We ran r²SCAN+rVV10 on neutral Mn_{Sn} in SnMn₂ZnO₆ (No. 146) (40-atom supercell, elemental reference states) and found that its E_f is -0.8 eV. We ran r²SCAN+rVV10 on MoOCl4 (I4) (remark: doubtful) and found that its harmonic mean of the directional hole effective masses is 6.476 m_e. We ran r²SCAN on Ru_{Sr} in cubic perovskite FeSrO₃ (1 of 8 replaced) (remark: doubtful: the result may have an error that comes from the set-up or the analysis) and found that its avg. dopant–NN distance (12 neighbors) is 2.548 Å. When a neutral Li interstitial in K2Li2PbO4 (C2/m) (27-atom cell, from the pure elements) is calculated with SevenNet-0 (machine-learned potential), the E_f is -1.2 eV. We ran TASK on Se_{Bi} in Bi₂Si₃O₉ (No. 176) (1 of 4 replaced) and found that its total magnetic moment per cell is 0.996 μ_B and its largest on-site spin moment is 0.533 μ_B. We ran r²SCAN on WNb (No. 129) and found that its density of electronic states g(E) within roughly 0.4 eV on either side of the Fermi level is 0.661 states/eV per atom. We ran HSE06 on Mg3HfTi2N6 (C2/m) and found that its calculated largest Eg near the Fermi energy is 1.528 eV and its calculated energy separation between the highest filled and lowest empty states is 1.528 eV. When Al₃GaPAs₃ (No. 25) is calculated with r²SCAN, the lattice parameter a is 3.976 Å, the b lattice parameter is 7.954 Å and the unit cell dimension c is 5.622 Å. We ran SOGGA on Sc2Rh4Pt2B (I4/mmm) and found that its density of electronic states g(E) within roughly 0.4 eV on either side of the Fermi level is 0.637 states/eV per atom. We ran PBEsol on TaLaO₄ (No. 15) and found that its atomic volume is 14 A^3/atom. In experiments on TaLaO4 (Cmc21), the volume is 13.70 Å³/atom (diffraction). When SnRh₂Y(100) surface (No. 139) (4.5 Å thick layer) is calculated with r²SCAN, the density of electronic states g(E) within roughly 0.2 eV on either side of the Fermi level is 0.471 states/eV per atom. We ran r²SCAN+rVV10 on Au_{Pd} (12-fold site) in CuPd₇P₂ (No. 69) (1 of 21 replaced) (remark: doubtful: it includes the strain energy of another functional's geometry) and found that its ΔE_sub is 0.0 eV. When In₂RbCsO₂(010) surface (No. 8) (5.3 Å thick layer) is calculated with r²SCAN+D3(BJ)-ATM (remark: doubtful: the cells may differ in a second way, such as a distortion that only some of them made, so their differences needn't come from the stated change), the surface energy is 0.4 J m-2. We ran SevenNet-l3i5 (machine-learned potential) on As substituting for S (3-fold site) in HfSnS2Se2 (C2) (1 in 8) and found that its ΔE_sub is 1.4 eV. We ran rev-vdW-DF2 on Bi substituting for Te (site 3 of 4) in HfSnTe4 (P3m1) (1 in 16) and found that its ΔE_sub is 1.5 eV. We ran r²SCAN on ZnTe(110) surface (No. 216) (17.1 Å thick layer) and found that its nearest-neighbor distance averaged over all atoms is 2.622 Å, its distance between the top and bottom atomic planes of the slab is 15.54 Å and its closest atom–atom distance is 2.584 Å. We ran HSE06 on the (100) surface of ThNiSi (I41md) (8.1 Å film) and found that its density of electronic states g(E) within roughly 0.2 eV on either side of the Fermi level is 0.564 states/eV per atom. When Ir substituting for Rh in RhZn7 (Fm-3m) (1 in 4) is calculated with HSE06, the ΔE_sub is 0.7 eV. We ran r²SCAN+rVV10 on Sc substituting for Zr (next to 6 S) in Hf3Zr2S6Se4 (P3m1) (1 in 6) and found that its calculated energy separation between the highest filled and lowest empty states is 0.000 eV. We ran r²SCAN+SOC on Nb₃Sc₂C₄ (No. 12) and found that its calculated band-gap energy is 0.0 eV. When Zr_{Pt} in Pt₂B (No. 194) (1 of 16 replaced) is calculated with PBEsol, the density of electronic states g(E) within roughly 0.4 eV on either side of the Fermi level is 0.433 states/eV per atom. We ran PET-OMAD-S (machine-learned potential) on Ta_{Hf} in GaHf₂N (No. 166) (1 of 14 replaced) and found that its ΔE_sub is 1.0 eV. We ran PET-OMat-S+D3(BJ) (machine-learned potential) on CuCs₅As₂ (No. 166) and found that its atomic volume is 38 A^3/atom. When Ir₆ZrHfGe₈ (No. 8) is calculated with vdW-DF2, the density of electronic states g(E) within roughly 0.4 eV on either side of the Fermi level is 0.477 states/eV per atom.